DFT results

GGA-PBEsol gives Mn2As2O7 [C2/m] (spins alternating (001) planes) a largest local magnetic moment (spin contribution) of 4.335 Bohr magnetons and an energy difference ΔE with respect to the ferromagnetically initialised state of -20.58 meV per Mn atom. GGA-PBEsol gives Mg2Ta2O7 [C2/m] (-1% [100] uniaxial strain) an effective mass of electrons of 1.73 m_e. PBEsol+D3(BJ) predicts that SiCl4 [I-43m] (under 0.5 GPa) has a mean atomic volume of 29 A^3/atom. r²SCAN gives Y3Ni2ZnAl3 [P-62m] a mass per unit volume of 5.238 g cm⁻³, a mean NN distance of 2.724 angstrom, a unit-cell parameter a of 7.009 angstrom, a unit cell dimension c of 3.952 angstrom and a mean Zn-site bond distance (CN = 6) of 2.617 angstrom. BEEF-vdW predicts that WMoPt2 [Cmmm] (remark: without LO-TO splitting) has a highest phonon wavenumber at q = 0 (without LO–TO splitting) of 187 cm-1. HSE06 predicts that Pb2NbIrO6 [Fm-3m] has an enthalpy of formation of -1.6 eV per atom. LDA predicts that γ-GaSe (+0.8% [1-100] uniaxial strain) has a mean atomic volume of 24 A^3/atom. Measurements on unstrained GaSe (P63/mmc) find a volume of 24.24 Å³/atom (diffraction). GGA-PBEsol gives Ni2Co3RuSi4 [Fmm2] a DOS within ~0.4 eV of EF of 0.681 states/eV per atom and an energy relative to the ordered P2/m structure of 4.073 meV atom⁻¹. LDA predicts that CrPd [P4/mmm] has a magnetization M of 0.0 Bohr magnetons per atom. PET-OMAD-S (machine-learned potential) gives Ti6AlInN2 [P4/mmm] an enthalpy of formation of -1.0 eV per atom. r²SCAN gives V2CrMn3 [R-3m] (remark: without LO-TO splitting) a highest phonon wavenumber at q = 0 (without LO–TO splitting) of 414 cm-1. HSE06 predicts that SnPb8Si3 [P3m1] has a calculated band gap of 0.0 eV.